Computed values

[EAM (force field)] Au3Mg2Pd3 (#25), 1:1 superlattice: highest Γ-point phonon frequency of the simulation cell = 316.1 cm⁻¹
[SevenNet-l3i5 (machine-learned potential)] Bi2GeHg (#122): highest Γ-point phonon frequency of the simulation cell = 155.0 cm⁻¹
[SevenNet-0 (machine-learned potential)] ScInAl2Sb4 (P3m1), 1 + 1 superlattice: highest Γ-point phonon frequency of the simulation cell = 270.2 cm⁻¹
[hybrid DFT (HSE06)] NiGe2 (Fm-3m): highest Γ-point phonon frequency of the simulation cell = 207.9 cm⁻¹, Poisson's ratio (Hill) = 0.364, longitudinal acoustic velocity (polycrystalline average) = 4.778 km s⁻¹, transverse wave speed c_T in a polycrystalline solid = 2.206 km s⁻¹, θ_D from elastic constants = 298.2 K
[MACE-MPA-0 (machine-learned potential)] K2O6TiZr (#8), 1:1 superlattice: highest Γ-point phonon frequency of the simulation cell = 929.2 cm⁻¹
[PET-OMat-S (machine-learned potential)] AuCsHgSeTe (#39), 1:1 superlattice: highest Γ-point phonon frequency of the simulation cell = 209.9 cm⁻¹
[MACE-MPA-0 (machine-learned potential)] BaSrNi2S6 (P-6m2), 1 + 1 superlattice: highest Γ-point phonon frequency of the simulation cell = 321.0 cm⁻¹
[SevenNet-0 (machine-learned potential)] NOY8 (#5), 1:1 superlattice: highest Γ-point phonon frequency of the simulation cell = 487.4 cm⁻¹
[PET-MAD-S 1.6 (machine-learned potential)] AgBaBi2Pd (#129): highest Γ-point phonon frequency of the simulation cell = 146.1 cm⁻¹
[rVV10] MgZrNi4 (F-43m): highest Γ-point phonon frequency of the simulation cell = 343.9 cm⁻¹, Poisson's ratio (Hill) = 0.300, longitudinal acoustic velocity (polycrystalline average) = 5.858 km s⁻¹, transverse wave speed c_T in a polycrystalline solid = 3.129 km s⁻¹, θ_D from elastic constants = 435.0 K
[DFT-PBEsol] CdSb2Sr (#129): highest Γ-point phonon frequency of the simulation cell = 156.2 cm⁻¹
[PET-OMat-S (machine-learned potential)] CoFe2Ni (#44): highest Γ-point phonon frequency of the simulation cell = 300.0 cm⁻¹
[PET-OMAD-S (machine-learned potential)] Ag4BaPd2Sr (#38), 1:1 superlattice: highest Γ-point phonon frequency of the simulation cell = 162.2 cm⁻¹
[hybrid DFT (HSE06)] ScAgCuGa (F-43m): highest Γ-point phonon frequency of the simulation cell = 233.7 cm⁻¹, Poisson's ratio (Hill) = 0.372
[MACE-MPA-0 (machine-learned potential)] GaInO2P2Zn2 (#6), 1:1 superlattice: highest Γ-point phonon frequency of the simulation cell = 388.3 cm⁻¹
[MACE-MPA-0 (machine-learned potential)] CaCo2Ga2 (#70): highest Γ-point phonon frequency of the simulation cell = 271.4 cm⁻¹
[PET-OMat-S (machine-learned potential)] As2Pt2Yb (#69): highest Γ-point phonon frequency of the simulation cell = 253.0 cm⁻¹
[SevenNet-0 (machine-learned potential)] BaSbO3 (C2/m): highest Γ-point phonon frequency of the simulation cell = 417.7 cm⁻¹
[optB88-vdW] AsRbZn (#194): highest Γ-point phonon frequency of the simulation cell = 232.7 cm⁻¹
[DFT-PBEsol] rock-salt KCl (Fm-3m): highest Γ-point phonon frequency of the simulation cell = 138.3 cm⁻¹
[SevenNet-0 (machine-learned potential)] Au3Bi2In (#139): highest Γ-point phonon frequency of the simulation cell = 103.5 cm⁻¹
[DFT-PBEsol] cubic perovskite AlO3Y: highest Γ-point phonon frequency of the simulation cell = 797.1 cm⁻¹, median photon energy of the optical transitions = 8.034 eV, Poisson's ratio (Hill) = 0.221, longitudinal acoustic velocity (polycrystalline average) = 8.693 km s⁻¹, transverse wave speed c_T in a polycrystalline solid = 5.203 km s⁻¹, θ_D from elastic constants = 797.2 K; vs experimental value: AlO3Y (Pnma): longitudinal speed of sound = 8.13 km/s (at room temperature, from the elastic moduli and density); AlO3Y (perovskite structure, Pnma): transverse speed of sound = 4.57 km/s (polycrystal)
[PET-OMAD-S (machine-learned potential)] TeTi3 (#63): highest Γ-point phonon frequency of the simulation cell = 287.5 cm⁻¹
[DFT-PBEsol] SrHgBi (P63mc): highest Γ-point phonon frequency of the simulation cell = 128.5 cm⁻¹